DFT results

[AM05] α-BeO: rigidity modulus μ of the isotropic aggregate = 154 GPa, isotropic modulus of elasticity E = 372 GPa, ν (polycrystalline) = 0.209, second-order elastic constant C11 = 431 GPa, second-order elastic constant C12 = 120 GPa, second-order elastic constant C13 = 86.9 GPa; vs observed: shear modulus = 167 GPa (wurtzite), Young's modulus = 400 GPa (ceramic, hot-pressed), Poisson's ratio = 0.26 (hexagonal, ceramic, 99.5% pure), C11 = 470 GPa (bromellite), C12 = 126.5 GPa (wurtzite, 298 K, ultrasonic), C13 = 88.48 GPa (hexagonal, single crystal, 298 K)
[BEEF-vdW] Ga4SnSe7 in Pc: average volume per atom = 28.7 Å3/atom; vs observed: volume = 26.25 Å³/atom (293 K, diffraction)
[B3LYP] MnGeO3 in Pbca: calculated direct band gap = 3.05 eV
[DFT-LDA] rock-salt RbI in Fm-3m: bulk modulus = 15 GPa; vs observed: bulk modulus = 11.1 GPa (300 K)
[rev-vdW-DF2] Li3NiCoMnO6 in C2: average volume per atom = 8.4 Å3/atom
[LAK] Pb4V2O4(Se2O5)(SeO3)4 in Fdd2: ΔE_f = -1.44 eV/atom
[G₀W₀@r²SCAN] monoclinic GaTe, on the r2SCAN+rVV10 structure: calculated electronic band gap = 1.93 eV; vs observed: band gap = 1.66 eV (layered, 300 K)
[rVV10] rhombohedral CsGeCl3 in R3m: ΔE_f = -1.58 eV/atom
[HSE] Ba3Dy2P4S16 in Pbcn: ΔE_f = -1.33 eV/atom
[revPBE] tetragonal BaO2: calculated direct band gap = 2.48 eV
[DFT-LDA] rock-salt EuO: net magnetization = 3.42 Bohr magnetons per atom; vs observed: saturation moment per atom = 3.45 μB
[optB88-vdW] FeI2 in P-3m1: a = 4.007 Å, lattice constant c = 6.686 Å; vs observed: a = 4.04, c = 6.74 Å (CdI2 type)
[PBE+D3] SrTa2O6 in Pnma: average volume per atom = 13.2 Å3/atom; vs observed: volume = 13.12 Å³/atom (diffraction)
[OFR2] Sr in Fm-3m: a = 6.010 Å; vs observed: a = 6.085 Å (α, fcc, 298 K)
[r²SCAN+D3] NbF5 in C2/m: average volume per atom = 13.7 Å3/atom; vs observed: volume = 14.72 Å³/atom (diffraction)
[PBE+U] marcasite-type FeSe2: second-order elastic constant C33 = 73.6 GPa, second-order elastic constant C44 = 20.7 GPa, second-order elastic constant C66 = 43.2 GPa
[G₀W₀@r²SCAN] LiBaB9O15 in R-3c, on the r2SCAN structure: calculated direct band gap = 9.02 eV
[OFR2] B20 CoSi in P213: spin moment at the Co site = 0.00 μ_B
[rVV10] Ba2GaSe4 in P21/c: a = 13.363 Å, cell parameter along the b axis = 6.508 Å, lattice constant c = 20.921 Å, lattice angle β = 104.75 °; vs observed: a = 13.239, b = 6.431, c = 20.643 Å (single crystal, single-crystal X-ray diffraction, on the paper's own axes)
[PET-OMATPES (a learned potential that was trained on r²SCAN), at its own relaxed structure and not DFT's] Cr3Si in Pm-3n: average volume per atom = 11.3 Å3/atom; vs observed: volume = 11.81 Å³/atom (diffraction)
[rev-vdW-DF2] Ba3GeS5 in Pnma: average volume per atom = 27.3 Å3/atom; vs observed: volume = 27.49 Å³/atom (296 K, diffraction)
[RPA] wurtzite InN in P63mc, on the r2SCAN structure (remark: from fcc In): ΔE_f = -0.04 eV/atom; vs observed: formation enthalpy = -4.8 kcal/mol (298 K)
[BEEF-vdW] marcasite-type RuAs2: average volume per atom = 17.4 Å3/atom; vs observed: volume = 16.61 Å³/atom (diffraction)
[HSE] tetragonal CsAuI3 perovskite: a = 8.454 Å, lattice constant c = 12.503 Å; vs observed: a = 8.285, c = 12.085 Å (tetragonal distorted perovskite, single crystal, 298 K, single-crystal X-ray diffraction)